Task: estimate the DFT-HSE06 result for TiFeTe (F-43m).
Answer: calculated band gap Eg 2.07 eV

Q: What does DFT-HSE06 give for LiFeF4 (I-4)?
A: The largest atomic spin magnetic moment is 4.078 μ_B.

Task: estimate the SevenNet-l3i5 (machine-learned potential) result for monoclinic Ti₂Al₃ (C2/m) (remark: doubtful: it relaxed to a cell whose proportions differ from the given one's by over 8%; without LO-TO splitting).
Answer: ω_max(Γ) 334 cm^-1

Q: What does DFT-PBEsol give for tetragonal Cs₄NaLi₃Se₄ (I-42m)?
A: The volume per atom is 29.1 A^3/atom.

Task: estimate the revTPSS result for tetragonal CaIrRuSi₂ (I-4m2).
Answer: D(E) averaged from about 0.2 eV below to about 0.2 eV above EF 0.504 states/eV per atom

Task: estimate the DFT-HSE06 result for orthorhombic Rh₂Ni₂Mg₃In (Fmmm).
Answer: D(E) averaged from about 0.4 eV below to about 0.4 eV above EF 0.184 states/eV per atom, Voigt–Reuss–Hill shear modulus 72.07 GPa, polycrystalline Young's modulus (Hill) 181.4 GPa, maximum phonon frequency at Γ (simulation cell) 336.0 cm^-1, energy relative to the composition-weighted average of RhNiMg₂ and RhNiIn₂ in their P4/mmm forms -68.97 meV atom⁻¹ and VRH Poisson's ratio 0.258

Task: estimate the DFT-r2SCAN result for In2NAs (P3m1) (+3% biaxial strain in the (10-10) plane, other dimensions held).
Answer: D(E) averaged from about 0.2 eV below to about 0.2 eV above EF 0.181 states/eV per atom, average electron speed at the Fermi level 3.711 10⁵ m/s, Drude plasma energy ħω_p averaged over directions 2.082 eV, bulk resistivity × MFP, directional mean 52.74 10⁻¹⁶ Ω m², strain energy Es 21.18 meV atom⁻¹ and half-trace of the in-plane stress tensor (compression negative) 4.890 GPa

Task: estimate the vdW-DF2 result for CaY2S3O (Cm).
Answer: calculated band gap Eg 2.55 eV

Q: What does r2SCAN+rVV10 give for tetragonal Pb₄SeTe₃ (P4/mmm) (biaxially strained by -1.5% in the (110) plane)?
A: The strain energy Es is 6.814 meV atom⁻¹ and the half-trace of the in-plane stress tensor (compression negative) is -2.251 GPa.

Task: estimate the HSE12s result for orthorhombic Si₆SnC₂Ge₃ (Fmm2).
Answer: harmonic average of the effective mass of holes over crystal directions 0.396 mₑ, Voigt–Reuss–Hill shear modulus 63.27 GPa, polycrystalline Young's modulus (Hill) 157.3 GPa, maximum phonon frequency at Γ (simulation cell) 731.5 cm^-1, energy relative to the composition-weighted average of Si₂CGe and Si₂SnGe in their Fmm2 forms 4.288 meV atom⁻¹ and VRH Poisson's ratio 0.243

Q: What does DFT-PBEsol give for monoclinic MgSiO₃ (C2/m)?
A: The me* is 0.42 mₑ.

Q: What does DFT-HSE06 give for BaAsF (Cmcm) (-2% biaxial strain in the (001) plane) (remark: without LO-TO splitting)?
A: The ω_max(Γ) is 258 cm^-1.

Task: estimate the DFT-HSE06 result for tetragonal V₄WRu (P4/mmm) (remark: doubtful: it includes the strain energy of another functional's geometry).
Answer: ΔEf -0.31 eV atom⁻¹

Task: estimate the optPBE-vdW result for trigonal Ca₃Cd₂ (P-3m1) (at the lattice parameters of Ca₃Ag₂).
Answer: calculated band gap Eg 0.00 eV

Task: estimate the EAM (force field) result for tetragonal Ti₃Cu₄ (I4/mmm) (uniaxial strain ∥ [001]: +0.5%) (remark: doubtful: it relaxed to a cell whose proportions differ from the given one's by over 8%).
Answer: lowest Γ-point phonon frequency excluding acoustic modes (imaginary reported as negative) 97.99 cm^-1

Task: estimate the DFT-HSE06 result for MgZnO2 (P4/mmm).
Answer: calculated minimum direct band gap 4.540 eV
Measurements on MgZnO2 (alloy, P63mc) find a band gap of 4.5 eV (film).